DFT results

Within GGA-PBE, Fe2Pd3Pt3 (P4mm, tetragonal) is found to have a lattice constant a of 3.897 Å, a lattice parameter c of 7.797 Å, a density of 14.25 g cm⁻³, a nearest-neighbor distance averaged over all atoms of 2.749 Å, a shortest bond length from Pd to its first coordination sphere of 2.748 Å and a maximum distance from Pd to its first-shell neighbors of 2.762 Å. Within GGA-PBE, CdS2Se2Zn3 (P3m1, trigonal) (4 GPa) is found to have a lattice constant a of 3.926 Å, a lattice parameter c of 13.10 Å, a density of 5.040 g cm⁻³, a nearest-neighbor distance averaged over all atoms of 2.392 Å, a shortest bond length from Cd to its first coordination sphere of 2.494 Å and a maximum distance from Cd to its first-shell neighbors of 2.564 Å. BInSb2 (P3m1, trigonal) was studied in GGA-PBEsol, where its lattice constant a equals 4.037 Å, its lattice parameter c equals 7.142 Å, its density equals 6.080 g cm⁻³, its nearest-neighbor distance averaged over all atoms equals 2.424 Å, its shortest bond length from Sb to its first coordination sphere equals 2.275 Å and its maximum distance from Sb to its first-shell neighbors equals 2.424 Å. Si2TiZr (P21/m, monoclinic) (biaxial ε_∥ = -1.5%, (100) plane) was studied in GGA-PBEsol, where its lattice constant a equals 5.181 Å, its length of lattice vector b equals 3.642 Å, its lattice parameter c equals 6.634 Å, its density equals 5.183 g cm⁻³, its nearest-neighbor distance averaged over all atoms equals 2.511 Å and its shortest bond length from Si to its first coordination sphere equals 2.396 Å. Within r²SCAN, pre-perovskite lead titanium oxide (biaxial ε_∥ = +1.2%, (001) plane) is found to have a lattice constant a of 12.62 Å, a lattice parameter c of 3.767 Å, a density of 6.712 g cm⁻³, a nearest-neighbor distance averaged over all atoms of 1.919 Å, a shortest bond length from Ti to its first coordination sphere of 1.777 Å and a maximum distance from Ti to its first-shell neighbors of 1.950 Å. Experimentally, unstrained PbTiO3 (P4mm) has a density of 7.9 g/cm³ (single crystal). Experimentally, unstrained PbTiO3 (I4/m) has a = 12.385, c = 3.82 Å (293 K, diffraction). Ba2CaOsO6 (Fm-3m) was studied in GGA-PBEsol, where its lattice constant a equals 8.344 Å, its density equals 6.871 g cm⁻³ and its nearest-neighbor distance averaged over all atoms equals 2.163 Å. As measured, it has a = 8.362 Å (B-site ordered cubic double perovskite, powder, 280 K, Rietveld refinement). Mo2N3Ti (P-3m1, trigonal) was studied in GGA-PBE, where its lattice constant a equals 2.861 Å, its lattice parameter c equals 16.83 Å, its density equals 7.846 g cm⁻³ and its nearest-neighbor distance averaged over all atoms equals 2.157 Å. Hf4WSi5 (R-3m) (at 6 GPa) was studied in r²SCAN, where its lattice constant a equals 3.678 Å, its lattice parameter c equals 45.00 Å, its density equals 9.808 g cm⁻³, its nearest-neighbor distance averaged over all atoms equals 2.586 Å, its shortest bond length from Hf to its first coordination sphere equals 2.630 Å and its maximum distance from Hf to its first-shell neighbors equals 2.636 Å. Within PBE+D3(BJ), Ga8S3Se5 (P3m1, trigonal) is found to have a lattice constant a of 3.706 Å, a lattice parameter c of 31.37 Å, a density of 4.667 g cm⁻³, a nearest-neighbor distance averaged over all atoms of 2.421 Å, a shortest bond length from Ga to its first coordination sphere of 2.375 Å and a maximum distance from Ga to its first-shell neighbors of 2.457 Å. Within GGA-PBEsol, klockmannite copper monoselenide (P63/mmc, hexagonal) ([0001] axis strained uniaxially by +1.6%) is found to have a lattice constant a of 3.960 Å, a lattice parameter c of 17.48 Å, a density of 5.981 g cm⁻³, a nearest-neighbor distance averaged over all atoms of 2.354 Å, a shortest bond length from Cu to its first coordination sphere of 2.286 Å and a maximum distance from Cu to its first-shell neighbors of 2.469 Å. Measurements on unstrained CuSe (B18, P63/mmc) find a = 3.976, c = 17.243 Å. Measurements on unstrained CuSe (klockmannite, P63/mmc) find a density of 6.122 g/cm³ (298 K, X-ray density). Al2Ga2LuO12Sc3 (R3, rhombohedral) was studied in GGA-PBE, where its lattice constant a equals 5.201 Å, its lattice parameter c equals 27.35 Å, its density equals 5.405 g cm⁻³, its nearest-neighbor distance averaged over all atoms equals 1.960 Å, its shortest bond length from Al to its first coordination sphere equals 1.874 Å and its maximum distance from Al to its first-shell neighbors equals 2.013 Å. Within rev-vdW-DF2, Ge2SbScTe5 (P3m1, trigonal) (biaxial ε_∥ = +2.4%, (0001) plane) is found to have a lattice constant a of 4.315 Å, a lattice parameter c of 16.73 Å, a density of 5.847 g cm⁻³, a nearest-neighbor distance averaged over all atoms of 2.957 Å, a shortest bond length from Ge to its first coordination sphere of 2.937 Å and a maximum distance from Ge to its first-shell neighbors of 3.132 Å. Within GGA-PBE, C54 titanium disilicide is found to have a lattice constant a of 4.806 Å, a length of lattice vector b of 8.267 Å, a lattice parameter c of 8.557 Å, a density of 4.065 g cm⁻³, a nearest-neighbor distance averaged over all atoms of 2.541 Å and a shortest bond length from Ti to its first coordination sphere of 2.556 Å. Experimentally, it has a = 4.8, b = 8.27, c = 8.55 Å (quoted from Rosenkranz and Frommeyer, on the paper's own axes) and a density of 4.043 g/cm³. K5AgS3 (P-62m) (-1.5% biaxial strain in the (0001) plane) was studied in GGA-PBEsol, where its lattice constant a equals 8.335 Å, its lattice parameter c equals 4.650 Å, its density equals 2.371 g cm⁻³, its nearest-neighbor distance averaged over all atoms equals 2.834 Å, its shortest bond length from K to its first coordination sphere equals 2.951 Å and its maximum distance from K to its first-shell neighbors equals 3.323 Å. Within GGA-PBE, La2Cu9Mn3As7 (Pm) is found to have a lattice constant a of 9.915 Å, a length of lattice vector b of 4.049 Å, a lattice parameter c of 9.926 Å and a lattice angle β of the conventional cell of 119.9 °. Within GGA-PBE, MnRh6Ti (P63/mmc, hexagonal) is found to have a lattice constant a of 5.430 Å and a lattice parameter c of 8.761 Å. ZnHfP2 (R3m) (at 4 GPa) was studied in GGA-PBE, where its lattice constant a equals 3.989 Å, its lattice parameter c equals 18.93 Å, its density equals 5.842 g cm⁻³, its nearest-neighbor distance averaged over all atoms equals 2.395 Å, its shortest bond length from Hf to its first coordination sphere equals 2.414 Å and its maximum distance from Hf to its first-shell neighbors equals 2.508 Å. Within PBE+D3(BJ), ζ-C3Nb4 is found to have a lattice constant a of 3.120 Å, a lattice parameter c of 30.38 Å, a density of 7.932 g cm⁻³ and a nearest-neighbor distance averaged over all atoms of 2.181 Å. Experimentally, it has a = 3.14, c = 30.1 Å (laitakarite type). ZrReS3Te (P3m1) (+2.4% biaxial strain in the (0001) plane) was studied in PBE+D3(BJ), where its lattice constant a equals 3.474 Å, its lattice parameter c equals 12.32 Å, its density equals 6.462 g cm⁻³, its nearest-neighbor distance averaged over all atoms equals 2.540 Å, its shortest bond length from Te to its first coordination sphere equals 2.915 Å and its maximum distance from Te to its first-shell neighbors equals 2.915 Å. CuI (cuprous iodide) (P4/nmm, tetragonal) ([110] axis strained uniaxially by +1%) was studied in PBE+D3(BJ), where its lattice constant a equals 4.036 Å, its lattice parameter c equals 6.251 Å, its density equals 6.214 g cm⁻³, its nearest-neighbor distance averaged over all atoms equals 2.660 Å, its shortest bond length from I to its first coordination sphere equals 2.660 Å and its maximum distance from I to its first-shell neighbors equals 2.660 Å. When unstrained CuI (marshite, γ, sphalerite type, F-43m) is measured, the density is 5.68 g/cm³. Cs4BiTaCl12 (R-3m) (-0.5% biaxial strain in the (0001) plane) was studied in GGA-PBE, where its lattice constant a equals 7.733 Å, its density equals 3.342 g cm⁻³, its nearest-neighbor distance averaged over all atoms equals 2.770 Å, its shortest bond length from Ta to its first coordination sphere equals 2.375 Å, its maximum distance from Ta to its first-shell neighbors equals 2.375 Å and its out-of-plane strain normal to (0001) equals 0.472 %. Within GGA-PBEsol, Al2Te3 (aluminium telluride) (R3, rhombohedral) is found to have a lattice constant a of 7.194 Å, a lattice parameter c of 20.72 Å, a density of 4.686 g cm⁻³ and a nearest-neighbor distance averaged over all atoms of 2.584 Å. In the lab, Al2Te3 (disordered-vacancy wurtzite type, P63mc) shows a density of 4.54 g/cm³. RuNiSi2 (P21) (-3.6% biaxial strain in the (001) plane) was studied in GGA-PBEsol, where its lattice constant a equals 4.395 Å, its length of lattice vector b equals 4.436 Å, its lattice parameter c equals 4.737 Å, its density equals 7.764 g cm⁻³, its nearest-neighbor distance averaged over all atoms equals 2.321 Å and its shortest bond length from Ni to its first coordination sphere equals 2.331 Å. Within rev-vdW-DF2, FeSe2Zn (P-4m2, tetragonal) ([001] axis strained uniaxially by -2%) is found to have a lattice constant a of 3.984 Å, a lattice parameter c of 5.268 Å, a density of 5.545 g cm⁻³, a nearest-neighbor distance averaged over all atoms of 2.480 Å, a shortest bond length from Se to its first coordination sphere of 2.480 Å and a maximum distance from Se to its first-shell neighbors of 2.480 Å. CdMgTe3Zn (P3m1, trigonal) was studied in GGA-PBE, where its lattice constant a equals 4.549 Å, its lattice parameter c equals 11.18 Å, its density equals 4.849 g cm⁻³ and its nearest-neighbor distance averaged over all atoms equals 2.753 Å. C6GeSi3 (Cm, monoclinic) (biaxial ε_∥ = -2.4%, (010) plane) was studied in r²SCAN, where its lattice constant a equals 15.97 Å, its length of lattice vector b equals 2.837 Å, its lattice parameter c equals 4.308 Å, its density equals 4.015 g cm⁻³, its nearest-neighbor distance averaged over all atoms equals 1.703 Å and its shortest bond length from C to its first coordination sphere equals 1.527 Å. Within GGA-PBEsol, Al2AsSb (R3m, rhombohedral) is found to have a lattice constant a of 4.182 Å, a lattice parameter c of 20.54 Å, a density of 4.014 g cm⁻³ and a nearest-neighbor distance averaged over all atoms of 2.515 Å. Within PBE+U, Na2MnVO4 (C2/m) is found to have a lattice constant a of 21.60 Å, a length of lattice vector b of 3.121 Å, a lattice parameter c of 5.406 Å and a lattice angle β of the conventional cell of 94.60 °. AlGa2In2P5 (Cm, monoclinic) (biaxial ε_∥ = -2%, (010) plane) was studied in GGA-PBEsol, where its lattice constant a equals 12.91 Å, its length of lattice vector b equals 4.022 Å, its lattice parameter c equals 9.531 Å, its density equals 4.247 g cm⁻³, its nearest-neighbor distance averaged over all atoms equals 2.362 Å and its shortest bond length from P to its first coordination sphere equals 2.317 Å. Within PBE+D3(BJ), S4SnTi (C2/m, monoclinic) is found to have a lattice constant a of 12.68 Å, a length of lattice vector b of 3.523 Å, a lattice parameter c of 6.246 Å, a density of 3.989 g cm⁻³, a nearest-neighbor distance averaged over all atoms of 2.467 Å and a lattice angle β of the conventional cell of 118.4 °. Within GGA-PBEsol, CuInO8W2 (P2, monoclinic) ([001] axis strained uniaxially by -1%) is found to have a lattice constant a of 4.799 Å, a length of lattice vector b of 5.813 Å, a lattice parameter c of 4.936 Å, a density of 8.130 g cm⁻³, a nearest-neighbor distance averaged over all atoms of 1.896 Å and a shortest bond length from Cu to its first coordination sphere of 2.054 Å. N5Ti3Zr2 (R-3m, rhombohedral) (biaxial ε_∥ = -3%, (0001) plane) was studied in GGA-PBEsol, where its lattice constant a equals 2.989 Å, its lattice parameter c equals 38.58 Å, its density equals 6.609 g cm⁻³, its nearest-neighbor distance averaged over all atoms equals 2.123 Å, its shortest bond length from N to its first coordination sphere equals 2.090 Å and its maximum distance from N to its first-shell neighbors equals 2.237 Å.